First-principles data

Formula & Space group & System & Functional & Remark & Result & expt. \\
\hline
SnGeSi2O8 & No. 143 & pressurized to 4 GPa & r²SCAN & doubtful & hole conductivity effective mass (directional harmonic mean) 1.531 m_e & - \\
gadolinium copper antimonide Gd3Cu3Sb4 & No. 220 & - & PBE+U & - & ΔEf -0.72 eV/atom & - \\
magnesium germanium nitride & No. 156 & (0001)-plane biaxial strain: -2.25% & DFT-LDA & - & volume 11.3 Å³ per atom & - \\
manganese zinc oxide MnZnO2 & No. 26 & - & PET-OMat-S (machine-learned potential) & without LO-TO splitting & highest-frequency Γ mode without LO–TO splitting 491 cm⁻¹ & - \\
Ba2ZrHfO6 & P4/mmm & - & GGA-PBEsol & - & computed minimum direct band gap 3.435 eV & - \\
magnesium metasilicate & No. 60 & (001)-plane biaxial strain: -2.4% & DFT-LDA & - & lattice parameter along the a axis 8.988 Å; b lattice parameter 8.413 Å; c-axis length 5.363 Å; ρ_calc 3.288 g/cm^3; mean nearest-neighbour (NN) spacing 1.680 Å; shortest Si–X distance (X in the first shell) 1.585 Å & MgSiO3 (Pbcn): a = 9.257, b = 8.739, c = 5.319 Å (298 K, diffraction, on the paper's own axes); unstrained MgSiO3 (protoenstatite, Pbcn): density 3.1 g/cm³ (293 K) \\
Nb2C & Fd-3m & - & RPBE & - & computed E_gap 0.00 eV & NbC0.5 (alloy, orthorhombic): band gap 0 eV (a metal, no gap) \\
LiCaHfNbO6 & No. 216 & - & GGA-PBEsol & - & conduction-band effective mass 0.48 m_e & - \\
ordered Ga0.25Al0.75N & No. 8 & (001)-plane biaxial strain: -1.5% & HSE06@PBE & - & computed minimum direct band gap 4.999 eV & Ga0.25Al0.75N (alloy, P63mc): band gap 5.2 eV (film, doped, 295 K, photoluminescence) \\
intermetallic Fe4Co3Ni & No. 229 & - & GGA-PBE & - & elastic stiffness constant C44 121.8 GPa; maximum site-projected spin moment 2.743 Bohr magnetons & - \\
AlB2-type WB2 & P6/mmm & - & MS2 & - & near-Fermi-level density of states (DOS, window half-width ≈ 0.2 eV) 0.480 states/eV per atom & - \\
intermetallic MoCoNi2 & No. 216 & - & SevenNet-l3i5 (machine-learned potential) & - & volume 12.0 Å³ per atom & - \\
bismuth sesquioxide & No. 114 & - & MS2 & doubtful: it includes the strain energy of another functional's geometry & energy difference ΔE with respect to the P21/c phase 18.48 meV per atom & - \\
ordered In0.5Al0.5Sb & No. 115 & -1% uniaxial deformation along [100] & PET-MAD-S 1.6 (machine-learned potential) & - & strain energy 0.627 meV per atom; uniaxial stress σ (positive in tension) -0.621 GPa & - \\
strontium magnesium tungstate & No. 87 & +0.5% uniaxial deformation along [001] & DFT-LDA & - & lattice parameter along the a axis 5.489 Å; c-axis length 7.942 Å; ρ_calc 6.654 g/cm^3; mean nearest-neighbour (NN) spacing 2.055 Å; shortest O–X distance (X in the first shell) 1.912 Å; largest O–ligand distance in the first coordination shell 2.048 Å & unstrained Sr2MgWO6 (I4/m): a = 5.588, c = 7.949 Å (295 K, X-ray diffraction) \\
NaH2AlCO5 & No. 74 & +2% uniaxial deformation along [001] & PET-OMat-S (machine-learned potential) & - & strain energy 0.729 meV per atom; uniaxial stress σ (positive in tension) 1.190 GPa & - \\
CdZn3S3Se & No. 156 & - & GGA-PBEsol & - & elastic stiffness constant C13 44.17 GPa; elastic stiffness constant C33 132.2 GPa; elastic stiffness constant C44 22.31 GPa; Poisson's ratio (Voigt–Reuss–Hill average) 0.329; longitudinal sound velocity vl (polycrystalline) 4.722 km s⁻¹; polycrystalline shear wave velocity 2.383 km s⁻¹ & - \\
WVS4 & P-6m2 & +3% biaxial strain in the (10-10) plane & PBE+D3(BJ) & - & magnetization M 0.13 μB/atom & - \\
hafnium molybdenum carbide Hf5MoC4 & No. 164 & pressurized to 4 GPa & GGA-PBEsol & - & near-Fermi-level density of states (DOS, window half-width ≈ 0.2 eV) 0.380 states/eV per atom & - \\
gamma-trisilicon tetranitride & No. 227 & (001)-plane biaxial strain: +1% & GFN1-xTB (tight binding) & - & volume 9.1 Å³ per atom & unstrained Si3N4 (P63/m): volume 10.39 Å³/atom (150 K, diffraction) \\
dibismuth tritelluride & - & 2D form & PBE+D3(BJ) & - & ionization potential 5.36 eV & - \\
strontium rhenium hydride Sr3ReH7 & No. 194 & +3% uniaxial deformation along [0001] & RPBE & - & computed E_gap 0.90 eV & - \\
MnFePBr & - & 2D form & GGA-PBEsol & - & lattice parameter along the a axis 3.199 Å; b lattice parameter 3.783 Å; mean nearest-neighbour (NN) spacing 2.288 Å; thickness between the outermost atoms 3.113 Å & - \\
HoOs2Ge2 & I4/mmm & - & MACE-MPA-0 (machine-learned potential) & - & bulk modulus K 151 GPa & - \\
antifluorite dimagnesium plumbide & - & (001)-plane biaxial strain: +1.5% & GGA-PBE & - & strain energy 2.271 meV per atom; avg. in-plane stress (+ = tension) 0.831 GPa & - \\
zirconium vanadium fluoride ZrVF6 & No. 225 & - & DFT-LDA & - & ΔEf -3.53 eV/atom & - \\
lead tin selenide Pb2SnSe3 & No. 63 & - & r²SCAN & doubtful: it includes the strain energy of another functional's geometry & ΔEf -0.57 eV/atom & - \\
Zn2Ta2O7 & C2/m & - & MACE-MPA-0 (machine-learned potential) & without LO-TO splitting & highest-frequency Γ mode without LO–TO splitting 872 cm⁻¹ & - \\
VSSe & - & 2D form, +1% equibiaxial in-plane strain & GGA-PBE & - & lowest optical phonon frequency at Γ (imaginary shown as negative) 149.6 cm⁻¹ & - \\
ordered Mg0.5Hg0.5S & No. 160 & (0001)-plane biaxial strain: -1.2% & DFT-LDA & - & computed E_gap 0.71 eV & - \\
cadmium zinc sulfide CdZn5S6 & No. 156 & pressurized to 1 GPa & r²SCAN & - & computed minimum direct band gap 2.170 eV & - \\
scandium bismuth aluminum oxide ScBi2AlO6 & No. 146 & - & MACE-MPA-0 (machine-learned potential) & without LO-TO splitting & highest-frequency Γ mode without LO–TO splitting 649 cm⁻¹ & - \\